At the vdW-DF-cx level, triclinic C₃₂H₂₂Br₂O₂ (P1̄) (at p = 2 GPa) shows a calculated band gap of 2.47 eV. At the r²SCAN level, BaMgF4 (Cmcm) (+3% uniaxial strain along [010]) shows a volume of 14.4 Å³/atom. As measured, unstrained BaMgF4 (Cmc21) has a volume of 14.43 Å³/atom (10 K, diffraction). At the vdW-DF level, cubic MnAl₁₂ (Im3̄) (biaxially strained by -1.5% in the (001) plane) shows a density of states within about 0.4 eV of the Fermi level of 0.284 states/eV per atom. According to PBEsol, Cr2PtPdNi2 (P4/mmm) (remark: not the ground state; doubtful) has a bulk modulus of 256 GPa. At the HSE06 level, monoclinic Ni₂CuAl₄ (C2/m) shows a volume of 13.7 Å³/atom. At the HSE06+D3 level, monoclinic C₄H₈CuN₂O₄ (P2₁/c) (at p = 2 GPa) shows a lattice constant a of 9.230 Å, a lattice constant b of 4.978 Å, a lattice constant c of 13.76 Å, a density of 2.406 g/cm³, a mean distance to the nearest neighbour of 1.163 Å and a shortest distance from N to its first shell of neighbours of 1.017 Å. Experiment gives C4H8CuN2O4 (P21/c) a = 9.427 Å (single crystal, 298 K, single-crystal X-ray diffraction, on the paper's own axes). According to MS-B86bl, cubic Ti₃Sn (Pm3̄m) (biaxially strained by +1.2% in the (110) plane) has a volume of 18.3 Å³/atom. At the HSE06 level, Cs3K2AgSb2 (R-3m) (-2.4% biaxial strain in the (10-10) plane) shows a mean electron effective mass of 0.20 m_e.